Task: estimate the r²SCAN+rVV10 result for TlAsS2 [P-1].
Answer: volume per atom 26.0 A^3/atom
In the lab, TlAsS2 (P21/c) shows a volume of 25.73 Å³/atom (diffraction).

Q: What does r²SCAN+SOC give for intermetallic Ir7Rh2 (10-10) [P-31m] (8.1 Å thick film) (remark: doubtful)?
A: The average DOS within approximately ±0.2 eV of the Fermi level is 1.219 states/eV per atom.

Q: What does HSE06 give for the (010) surface of Ga2PAs [P21/m] (13.7 Å film)?
A: The mean distance to the closest neighbouring atom is 2.342 Å, the slab thickness between the outermost nuclei is 12.35 Å and the separation of the closest pair of atoms is 2.281 Å.

Task: estimate the rVV10 result for an atomically thin sheet of SnTe (tin telluride) [Pnma] (1L).
Answer: electron affinity χ 3.56 eV
As measured, SnTe (cubic, Fm-3m) has an electron affinity of 4.5 eV (298 K).

Task: estimate the r2SCAN result for intermetallic Ti3Ru [P4/mmm].
Answer: calculated electronic band gap 0.00 eV

Q: What does PBEsol give for AcMnOTe2 [C2/m] (remark: not the ground state)?
A: The average DOS within approximately ±0.4 eV of the Fermi level is 0.352 states/eV per atom, the spin polarisation of the electronic states near the Fermi level is 33.43 % and the maximum local spin moment is 3.694 μB.

Task: estimate the r2SCAN result for As substituting for S (site 2 of 2) in a sheet of ZrS2I2 (1 in 12).
Answer: total magnetic moment per cell 1 μB and maximum local spin moment 0.185 μB

Q: What does GAM give for HfTa4C5 (hafnium tantalum carbide) [I4/mmm]?
A: The average DOS within approximately ±0.2 eV of the Fermi level is 0.298 states/eV per atom.

Task: estimate the r2SCAN result for a neutral oxygen interstitial defect (O_{i}) in intermetallic SrMgRh4 [F-43m] (24 atoms per supercell, pure elements as reference).
Answer: formation enthalpy -1.92 eV

Q: What does r2SCAN give for the (101) surface of PtIn2 [I4/mcm] (10.6 Å film)?
A: The work function is 4.36 eV.

Q: What does PBEsol give for intermetallic Zr2MoCu (110) [P4/mmm] (4.7 Å thick film)?
A: The average DOS within approximately ±0.2 eV of the Fermi level is 0.843 states/eV per atom.

Q: What does r2SCAN give for Ti2VGe2 (titanium vanadium germanide) [P4/mbm]?
A: The lattice constant a is 6.564 Å, the c lattice constant is 3.546 Å, the density ρ is 6.344 g/cm³, the mean distance to the closest neighbouring atom is 2.524 Å and the separation of the closest pair of atoms is 2.495 Å.

Task: estimate the r2SCAN result for lithium at the zinc position (Li_{Zn}) in intermetallic Sc2Rh4ZnSn [R-3m] (site fraction 1/4).
Answer: average DOS within approximately ±0.4 eV of the Fermi level 0.216 states/eV per atom

Task: estimate the HSE06 result for MnBiS2Br [C2/m] (remark: not the ground state).
Answer: calculated widest gap in the density of states around E_F 2.150 eV, calculated highest occupied to lowest unoccupied eigenvalue gap 2.150 eV and maximum local spin moment 4.606 μB

Task: estimate the r2SCAN result for lanthanum at the strontium position (La_{Sr}) (next to 12 Al, 1 Ca and 3 Sr) in ordered Sr0.75Ca0.25Al2 [Cm] (site fraction 1/9) (remark: doubtful: it includes the strain energy of another functional's geometry).
Answer: ΔE_sub -0.75 eV

Task: estimate the HSE06 result for Pb substituting for In (site 3 of 5) in In5P2Sb3 [Cm] (1 in 15) (remark: doubtful).
Answer: total magnetic moment per cell 0.999 μB and maximum local spin moment 0.055 μB

Q: What does r²SCAN+rVV10 give for intermetallic VCr2Mn (110) [F-43m] (4.0 Å thick film) (remark: doubtful: the run may have ended in a false, metastable or unconverged electronic or spin state)?
A: The work function is 4.30 eV.

Task: estimate the vdW-DF2 result for intermetallic Fe14CoNi [I4/mmm].
Answer: calculated electronic band gap 0.00 eV

Task: estimate the rSCAN result for cadmium at the aluminum position (Cd_{Al}) in intermetallic PdGa4Al [I4/mcm] (x_Cd = 25%) (remark: doubtful).
Answer: average DOS within approximately ±0.4 eV of the Fermi level 0.278 states/eV per atom

Q: What does LDA give for a (100) film of Ta3V2C5 (about 9 Å thick ({211} on the underlying cubic axes))?
A: The work function is 4.47 eV.

Task: estimate the MS1 result for fluorine at the oxygen position (F_{O}) in SrRu2O6 (strontium ruthenium oxide) [P-31m] (site fraction 1/18) (remark: doubtful: it includes the strain energy of another functional's geometry).
Answer: ΔE_sub -2.21 eV

Q: What does SOGGA give for the (110) facet of Y2ZrSb3 (yttrium zirconium antimonide) [I4/mmm] (12.0 Å thick film)?
A: The work function is 3.80 eV.

Task: estimate the r2SCAN result for the (11-20) surface of PdPt2NiGe2 [P3m1] (4.0 Å film).
Answer: mean distance to the closest neighbouring atom 2.404 Å, slab thickness between the outermost nuclei 2.376 Å and separation of the closest pair of atoms 2.290 Å

Task: estimate the r2SCAN result for ordered Sc2AsSe0.5S0.5 [P2/m].
Answer: lattice constant a 6.626 Å, unit-cell edge length b 3.826 Å and c lattice constant 6.627 Å